Simulation summary

Nb1 S3 Se1 Sn1 in No. 156
functional: PBEsol
electronic DOS in a window of about ±0.2 eV centered on the Fermi energy: 0.418 states/eV per atom

fcc titanium
functional: PBEsol
electronic DOS in a window of about ±0.2 eV centered on the Fermi energy: 1.650 states/eV per atom
average band velocity magnitude at EF: 3.548 10⁵ m/s
Voigt–Reuss–Hill shear modulus: 35.25 GPa
Hill Young's modulus EH: 96.07 GPa
elastic tensor component C11: 135.1 GPa
elastic tensor component C12: 107.2 GPa
measured: Ti (P63/mmc): Young's modulus = 116 GPa (ultrasonic pulse-echo); Ti (phase not stated): shear modulus = 44 GPa (298 K, from measured Young's modulus and Poisson's ratio, impulse excitation)

Fe4Se3Te, sheet
functional: LDA
remark: doubtful
electronic DOS in a window of about ±0.2 eV centered on the Fermi energy: 0.744 states/eV per atom

ordered Sn₀.₅Ge₀.₅Pb₂ in No. 156, at 1 GPa
functional: PBE
electronic DOS in a window of about ±0.2 eV centered on the Fermi energy: 0.207 states/eV per atom

purple plague (Al₂Au)
functional: rSCAN
electronic DOS in a window of about ±0.2 eV centered on the Fermi energy: 0.294 states/eV per atom
average band velocity magnitude at EF: 11.27 10⁵ m/s

CsCl-type InY
functional: optB88-vdW
electronic DOS in a window of about ±0.2 eV centered on the Fermi energy: 0.534 states/eV per atom
average band velocity magnitude at EF: 4.246 10⁵ m/s

ordered PtGe₀.₂₅Si₀.₇₅ in No. 6
functional: SCAN
electronic DOS in a window of about ±0.2 eV centered on the Fermi energy: 0.217 states/eV per atom

CrGeTe2 in Pnnm, -0.8% biaxial strain in the (001) plane
functional: BLYP
electronic DOS in a window of about ±0.2 eV centered on the Fermi energy: 0.251 states/eV per atom
spin polarization near EF: 99.18 %
largest local spin magnetic moment μ_spin: 3.810 μ_B

CdTe in P63/mmc
functional: MS2
electronic DOS in a window of about ±0.2 eV centered on the Fermi energy: 0.186 states/eV per atom
average band velocity magnitude at EF: 4.386 10⁵ m/s

In2 Ni1 in No. 139
functional: PBE+SOC
electronic DOS in a window of about ±0.2 eV centered on the Fermi energy: 0.567 states/eV per atom

hcp rhodium metal in No. 194, +1% uniaxial strain along [0001], other dimensions held
functional: revPBE
electronic DOS in a window of about ±0.2 eV centered on the Fermi energy: 1.784 states/eV per atom

ordered Si₀.₅Ge₀.₂₅Sn₀.₂₅ in No. 156
functional: PBEsol
electronic DOS in a window of about ±0.2 eV centered on the Fermi energy: 0.207 states/eV per atom

beta-diniobium nitride
functional: PBEsol
electronic DOS in a window of about ±0.2 eV centered on the Fermi energy: 0.390 states/eV per atom

P1 S2 Sb1 Ta2 in No. 8, +1.5% shear strain between [010] and [100]
functional: MS2
electronic DOS in a window of about ±0.2 eV centered on the Fermi energy: 0.328 states/eV per atom

InGaNAs in R3m, -1% biaxial strain in the (11-20) plane
functional: LDA
electronic DOS in a window of about ±0.2 eV centered on the Fermi energy: 0.288 states/eV per atom
ΔE vs. the undeformed cell: 1.906 meV/atom
mean in-plane stress (negative in compression): -1.561 GPa

L21 YCu₂In
functional: PBE+U
electronic DOS in a window of about ±0.2 eV centered on the Fermi energy: 0.357 states/eV per atom
average band velocity magnitude at EF: 6.748 10⁵ m/s